ZrSnS4, neutral sulfur antisite on the tin site in a sheet, periodic cell with 36 atoms
functional: HSE06 hybrid DFT
computed maximum bandgap in the neighbourhood of the Fermi energy: 2.046 eV
computed E_LUMO − E_HOMO: 2.046 eV

Na2AcYSe4 (space group P2/m), cadmium substituting for sodium (site 1 of 2), site fraction 1/8
functional: HSE06 hybrid DFT
computed maximum bandgap in the neighbourhood of the Fermi energy: 2.628 eV
computed E_LUMO − E_HOMO: 0.000 eV

Li6Ta6O17N (space group P1)
functional: HSE06 hybrid DFT
computed maximum bandgap in the neighbourhood of the Fermi energy: 2.841 eV
computed E_LUMO − E_HOMO: 2.414 eV
highest spin magnetic moment among all atomic sites: 0.667 Bohr magnetons

Ga3AlP4 (space group I-42m), Ge substituting for Ga (site 2 of 2), 1 in 15
functional: PBEsol+D3
computed maximum bandgap in the neighbourhood of the Fermi energy: 1.354 eV
computed E_LUMO − E_HOMO: 0.000 eV

Cu2SnCl6 (space group R3), oxygen substituting for chlorine (site 2 of 2), site fraction 1/24
functional: DD-r²SCANH
remark: doubtful
computed maximum bandgap in the neighbourhood of the Fermi energy: 2.300 eV
computed E_LUMO − E_HOMO: 2.300 eV

Zn3SSeTe (space group Pm), neutral selenium-site vacancy (site 1 of 2), periodic cell with 24 atoms
functional: DFT (PBEsol)
computed maximum bandgap in the neighbourhood of the Fermi energy: 0.759 eV
computed E_LUMO − E_HOMO: 0.759 eV

SrReO3 (space group C2/m), vanadium substituting for rhenium, site fraction 1/6
functional: DD-r²SCANH
computed maximum bandgap in the neighbourhood of the Fermi energy: 2.399 eV
computed E_LUMO − E_HOMO: 2.399 eV
total spin moment ms of the cell: 2 Bohr magnetons
highest spin magnetic moment among all atomic sites: 0.665 Bohr magnetons

Ba2La2NiTe2O12 (space group R-3)
functional: DD-RSH-CAM
computed maximum bandgap in the neighbourhood of the Fermi energy: 5.953 eV
computed E_LUMO − E_HOMO: 5.953 eV
highest spin magnetic moment among all atomic sites: 1.860 Bohr magnetons

Lu3AlO6 (space group R-3), neutral lutetium interstitial, periodic cell with 40 atoms
functional: DSH
computed maximum bandgap in the neighbourhood of the Fermi energy: 4.140 eV
computed E_LUMO − E_HOMO: 2.850 eV
total spin moment ms of the cell: 1 Bohr magnetons
highest spin magnetic moment among all atomic sites: 0.117 Bohr magnetons

MgCd5S6 (space group P3m1), As substituting for S (site 2 of 6), 1 in 18
functional: r²SCAN+rVV10
computed maximum bandgap in the neighbourhood of the Fermi energy: 1.331 eV
computed E_LUMO − E_HOMO: 0.000 eV

BaAl2S2Se2 (space group Cccm)
functional: r2SCAN meta-GGA
computed maximum bandgap in the neighbourhood of the Fermi energy: 3.777 eV
computed E_LUMO − E_HOMO: 3.777 eV

MgTiSiO5 (space group P1), copper substituting for magnesium (site 2 of 2), site fraction 1/4
functional: HSE06 hybrid DFT
remark: doubtful
computed maximum bandgap in the neighbourhood of the Fermi energy: 3.885 eV

cubic calcium metasilicate perovskite (space group Pm-3m), vanadium substituting for silicon, site fraction 1/8
functional: PBEsol+U+SOC
computed maximum bandgap in the neighbourhood of the Fermi energy: 0.934 eV
computed E_LUMO − E_HOMO: 0.000 eV

MgLa2GeO6 (space group R-3)
functional: B3LYP
computed maximum bandgap in the neighbourhood of the Fermi energy: 6.465 eV
computed E_LUMO − E_HOMO: 6.465 eV

SnZrGe2O7 (space group C2), neutral oxygen-site vacancy (site 2 of 4), periodic cell with 33 atoms
functional: HSE06 hybrid DFT
computed maximum bandgap in the neighbourhood of the Fermi energy: 3.448 eV
computed E_LUMO − E_HOMO: 3.448 eV

MgCd2SeTe2 (space group P3m1), neutral Te vacancy (site 1 of 4), 36-atom cell
functional: HSE06 hybrid DFT
computed maximum bandgap in the neighbourhood of the Fermi energy: 1.179 eV
computed E_LUMO − E_HOMO: 1.179 eV

Ti3VO8 (space group P2/m)
functional: HSE06 hybrid DFT
computed maximum bandgap in the neighbourhood of the Fermi energy: 2.457 eV
computed E_LUMO − E_HOMO: 2.457 eV
highest spin magnetic moment among all atomic sites: 0.871 Bohr magnetons

strontium orthostannate (space group P4_2/ncm), vanadium substituting for tin, site fraction 1/4
functional: DD-RSH-CAM
remark: doubtful
computed maximum bandgap in the neighbourhood of the Fermi energy: 6.122 eV
experiment: undoped Sr2SnO4 (Cmce): optical gap = 4.6 eV (roughly, at an unstated temperature, by optical absorption)

CaGe2O5 (space group P-1), Cr substituting for Ca, 1 in 4
functional: HSE06 hybrid DFT
remark: doubtful
computed maximum bandgap in the neighbourhood of the Fermi energy: 2.426 eV

In2Ga2P3As (space group P1), neutral gallium antisite on the indium site (site 1 of 4), periodic cell with 32 atoms
functional: GW (G0W0@r²SCAN)
computed maximum bandgap in the neighbourhood of the Fermi energy: 1.290 eV
computed E_LUMO − E_HOMO: 1.290 eV

MgCd2Zn3Se6 (space group Cm), neutral zinc-site vacancy (site 3 of 3), periodic cell with 36 atoms
functional: HSE06 hybrid DFT
computed maximum bandgap in the neighbourhood of the Fermi energy: 1.852 eV
computed E_LUMO − E_HOMO: 0.000 eV
total spin moment ms of the cell: 1.989 Bohr magnetons
highest spin magnetic moment among all atomic sites: 0.277 Bohr magnetons

Pb4S2SeTe (space group C2)
functional: DD-RSH-CAM
computed maximum bandgap in the neighbourhood of the Fermi energy: 0.751 eV
computed E_LUMO − E_HOMO: 0.751 eV

Sr2HFCl2 (space group P-4m2), neutral strontium-site vacancy, periodic cell with 24 atoms
functional: DD-RSH-CAM
computed maximum bandgap in the neighbourhood of the Fermi energy: 4.456 eV
computed E_LUMO − E_HOMO: 4.456 eV
total spin moment ms of the cell: 2 Bohr magnetons
highest spin magnetic moment among all atomic sites: 0.856 Bohr magnetons

RbZn4P3 (space group R-3m)
functional: HSE06 hybrid DFT
computed maximum bandgap in the neighbourhood of the Fermi energy: 1.162 eV
computed E_LUMO − E_HOMO: 1.162 eV